compound, space group, system, theory, bulk modulus [GPa], measured
monoclinic Ba2CN2Cl2, #12, -, PET-OMAD-S (machine-learned potential), 38, -
monoclinic Hg2SnGeAs2P2, #5, -, DFT-PBEsol, 64, -
tetragonal ordered Sn0.1Si0.9, #82, -, DFT-PBEsol, 86, -
PdAuCu2, R3m, -, DFT-PBEsol, 177, -
rhombohedral In2Al3As4Sb, #160, -, DFT-PBEsol, 60, -
Pt5PdSi3, Amm2, -, DFT-PBEsol, 230, -
hexagonal Ti3N, #182, -, hybrid DFT (HSE06), 181, -
trigonal Al3PAs2, #156, -, PET-OMat-S+D3(BJ) (machine-learned potential), 78, -
orthorhombic RuNiAl2, #65, -, DFT-PBEsol, 196, -
cubic YCo4Ga, #216, -, hybrid DFT (HSE06), 90, -
Pb2Sb2STe4, R3m, -, DFT (LDA), 40, -
beta-tellurium trioxide, -, at 4 GPa, DFT-PBEsol, 119, -
tetragonal Y4CNO2, #139, -, MACE-MPA-0 (machine-learned potential), 147, -
trigonal Bi4S4ICl3, #156, -, rVV10, 24, -
CdY2ScN, P4/mmm, -, PET-OMAD-S (machine-learned potential), 92, -
orthorhombic Al3P2As, #44, -, PET-MAD-S 1.6+D3(BJ) (machine-learned potential), 78, -
cubic LiHfRhPb, #216, -, PET-OMAD-S (machine-learned potential), 125, -
GeSnSSe, R-3m, -, DFT-PBEsol, 63, -
Fe3RuAl8, Immm, -, DFT (r2SCAN), 169, -
tetragonal Nb2MoRu4Ag, #123, -, MACE-MPA-0 (machine-learned potential), 242, -
Lu2Co2Al, Immm, -, DFT-PBEsol, 114, -
In2SbP, P-4m2, -, DFT-PBEsol, 52, -
Ag2LiAsTe2Se2, C2, -, PET-OMAD-S (machine-learned potential), 36, -
BaMoO4, P21/m, -, PET-OMAD-S (machine-learned potential), 37, "BaMoO4 (scheelite, I41/a): bulk modulus 56 GPa (high-pressure synchrotron powder X-ray diffraction)"